With PET-OMat-S (machine-learned potential), we obtain for α-sodium metaaluminate (uniaxial [1-100] strain of -0.5%) a mean atomic volume of 9.7 Å3/atom. With LDA, we obtain for MoNi (space group P4/mmm) a mean atomic volume of 12.5 Å3/atom. With PET-OMAD-S+D3(BJ) (machine-learned potential), we obtain for HfI4 (space group P2/c) a mean atomic volume of 35.4 Å3/atom. In experiments on HfI4 (C2/c), the volume is 40.23 Å³/atom (diffraction). Calculations on calcium metatantalate (space group P4₂/mnm) with PBEsol yield a mean atomic volume of 12.6 Å3/atom. As measured, CaTa2O6 (Pnma) has a volume of 12.41 Å³/atom (diffraction). Calculations on BAlN₂ (space group P3m1) with LDA yield a mean atomic volume of 8.0 Å3/atom. Calculations on HgZnTe₂ (space group R3m) (+2% (0001) biaxial strain) with PET-OMAD-S (machine-learned potential) yield a mean atomic volume of 32.0 Å3/atom. Calculations on NaNiNbO₄ (space group P4₃22) with PBE+U yield a mean atomic volume of 12.6 Å3/atom. With r2SCAN, we obtain for Ti2Ta2Ru5Al (space group Amm2) (+2% uniaxial strain along [001]) a mean atomic volume of 14.9 Å3/atom. With PET-OMat-S (machine-learned potential), we obtain for CrTi4NbN6 (space group P-3m1) (+0.5% uniaxial strain along [0001]) a mean atomic volume of 9.7 Å3/atom. With PBE, we obtain for SbGaP₂ (space group P3m1) a mean atomic volume of 27.1 Å3/atom. Calculations on K₂ClBr (space group R-3m) (+0.5% (0001) biaxial strain) with r2SCAN yield a mean atomic volume of 33.7 Å3/atom. Calculations on ZrSeN2S (space group I-4m2) with PET-MAD-S 1.6 (machine-learned potential) yield a mean atomic volume of 15.9 Å3/atom.